* monoclinic wolframite-type CuWO4 (P2/c), +2% biaxial strain in the (010) plane: PET-OMat-S (machine-learned potential) (remark: not the ground state; without LO-TO splitting) highest-frequency Γ mode without LO–TO splitting 855 cm^-1 [observed: unstrained CuWO4 (P-1): highest zone-centre phonon = 906 cm⁻¹ (single crystal, Raman scattering)]
* TiRh5 (Cmmm, orthorhombic), at a pressure of 15 GPa: DFT-HSE06 atomic volume 13 A^3/atom
* CaSiN2 (I-42d, tetragonal): DFT-r2SCAN formation enthalpy -1.5 eV per atom
* CaNiSi2 (R-3m, rhombohedral): DFT-PBEsol elastic stiffness c13 42.78 GPa, elastic stiffness c33 110.7 GPa, elastic stiffness c44 50.40 GPa, intraband plasma frequency ω_p (isotropic average) 4.900 eV, ab-plane unscreened plasma frequency 5.324 eV, c-axis unscreened plasma energy 3.914 eV
* HfNbCGa (P63mc, hexagonal): OFR2 density of states within about 0.2 eV of the Fermi energy 0.277 states/eV per atom
* Ta3P5 (Cmcm, orthorhombic), (010) biaxial strain, ε = +1.5%: DFT-r2SCAN density of states within about 0.4 eV of the Fermi energy 0.484 states/eV per atom, energy difference ΔE with respect to the unstrained lattice 5.096 meV per atom, half-trace of the in-plane stress tensor (compression negative) 2.836 GPa
* Sr2Y2O5 (C2/m): DFT-r2SCAN (remark: doubtful: two programs disagree under PBEsol) electron effective mass m* 0.74 m_e
* RhCu4Al5 (P4/m, tetragonal): DFT-r2SCAN ρ(300 K) 9 micro-ohm cm
* SrCu4Ag (F-43m, cubic): revTPSS density of states within about 0.2 eV of the Fermi energy 0.591 states/eV per atom
* MnReIr10 (C2/m, monoclinic): DFT (LDA) (remark: doubtful: it includes the strain energy of another functional's geometry) formation enthalpy -0.1 eV per atom
* Ta3In (P4/mmm, tetragonal), (100) biaxial strain, ε = +1.2%: DFT-HSE06 density of states within about 0.2 eV of the Fermi energy 0.430 states/eV per atom, average Fermi velocity 4.329 10⁵ m/s, energy difference ΔE with respect to the unstrained lattice 3.563 meV per atom, half-trace of the in-plane stress tensor (compression negative) 2.720 GPa
* SnPb6Si (P3m1, trigonal): rSCAN density of states within about 0.2 eV of the Fermi energy 0.307 states/eV per atom